Calculated properties

[MACE-MPA-0 (machine-learned potential)] AgScOS (No. 156): cell volume per atom = 18 Å3/atom
[MACE-MPA-0 (machine-learned potential)] GaGeSiO6 (No. 3), -1.5% biaxial strain in the (010) plane: cell volume per atom = 17 Å3/atom
[PET-OMat-S (machine-learned potential)] PtPd2NiSi4 (No. 6), +1.6% biaxial strain in the (100) plane: cell volume per atom = 15 Å3/atom
[PBE] monoclinic HfO2 (P21/c), -1.5% biaxial strain in the (001) plane: cell volume per atom = 11 Å3/atom; vs measured: unstrained HfO2 (P21/c): volume 11.53 Å³/atom (diffraction)
[PET-OMat-S (machine-learned potential)] KMgBi (No. 129): cell volume per atom = 35 Å3/atom
[revPBE] gray tin (Sn): cell volume per atom = 38 Å3/atom; vs measured: volume 34.19 Å³/atom (diffraction)
[PBE] ZrTaC2 (No. 25), +0.5% biaxial strain in the (010) plane: cell volume per atom = 13 Å3/atom
[PBE] RbLaIrO4 (No. 107): cell volume per atom = 15 Å3/atom
[EAM (force field)] Fe2CoPd (P-6m2): cell volume per atom = 12 Å3/atom
[PBEsol] WMoSe6 (No. 51) (remark: doubtful: it relaxed to a cell whose proportions differ from the given one's by over 8%): cell volume per atom = 34 Å3/atom
[PET-OMat-S (machine-learned potential)] TaMo2N3 (No. 164), +1.5% biaxial strain in the (10-10) plane: cell volume per atom = 11 Å3/atom
[rigid-ion Morse (force field)] BaSrTi2O6 (R3m), -2% biaxial strain in the (0001) plane (remark: doubtful): cell volume per atom = 12 Å3/atom
[SevenNet-0+D3(BJ) (machine-learned potential)] Bi3PO7 (No. 2): cell volume per atom = 13 Å3/atom
[PBE] BaPbAsI (No. 25): cell volume per atom = 51 Å3/atom
[AM05] rock-salt PtH: cell volume per atom = 9 Å3/atom
[PET-OMat-S (machine-learned potential)] Sr2HfSnS6 (No. 12), at 1.5 GPa: cell volume per atom = 24 Å3/atom
[MACE-MPA-0 (machine-learned potential)] Pb2NbZrO6 (No. 225): cell volume per atom = 14 Å3/atom
[r2SCAN] Sc3InAl2N6 (No. 5), -3% uniaxial strain along [001]: cell volume per atom = 10 Å3/atom
[PBE+D3(BJ)] WMoTe4 (No. 11), +0.8% biaxial strain in the (001) plane: cell volume per atom = 25 Å3/atom
[SevenNet-0 (machine-learned potential)] AgP2 (P21/c): cell volume per atom = 19 Å3/atom; vs measured: volume 18.76 Å³/atom (diffraction)
[MACE-MPA-0 (machine-learned potential)] Nb2TiVSe8 (C2/m): cell volume per atom = 21 Å3/atom
[PBE] SnTiFe2H2 (No. 38): cell volume per atom = 11 Å3/atom
[PBE] Li2BrI (No. 160): cell volume per atom = 29 Å3/atom
[MACE-MPA-0 (machine-learned potential)] BaCaTi2O6 (No. 123): cell volume per atom = 12 Å3/atom